Ni₂InSb in #25 (at a pressure of 4 GPa) was studied in vdW-DF, where its volume per atom equals 17.5 Å3/atom.
Within vdW-DF-cx, HfPtSe₂Te₂ in #156 is found to have a near-Fermi-level density of states (DOS, window half-width ≈ 0.2 eV) of 0.167 states/eV per atom.
B2 HfRu was studied in MS2, where its volume per atom equals 16.6 Å3/atom. In the lab, HfRu (Pm-3m) shows a volume of 16.90 Å³/atom (diffraction).
tin telluride (SnTe) in #63 (uniaxial strain ε = -1.5% along [100]) was studied in rev-vdW-DF2, where its largest Te–ligand distance in the first coordination shell equals 3.201 angstrom and its average Poisson strain equals 0.551 %.
Within EAM (force field), B2 PdTi is found to have a volume per atom of 16.8 Å3/atom. In experiments on it, the volume is 16.08 Å³/atom (diffraction).
Within PBEsol, Sn₂CGe in #115 (at a pressure of 2 GPa) is found to have a volume per atom of 21.1 Å3/atom.
SiGe in P3m1 (-1% uniaxial strain along [1-100]) was studied in PBE, where its volume per atom equals 21.9 Å3/atom.
GdNb6Sn5 in R-3m was studied in PBE+U, where its magnetization M equals 0.58 μ_B/atom.